## shandite-type Ni<sub>3</sub>Sn<sub>2</sub>S<sub>2</sub>
r2SCAN results
computed band gap: 0.0 eV
measured: band gap = 0 eV (metallic, no gap)

## Al3Co (Pm-3m)
PBE results
computed band gap: 0.0 eV

## silicon(IV) oxide (SiO<sub>2</sub>), (100)-oriented slab, approx. thickness 8 Å, S instead of the outermost O
HSEsol results
computed band gap: 1.6 eV

## GeSb2Se4 (R3m)
rev-vdW-DF2 results
computed band gap: 0.2 eV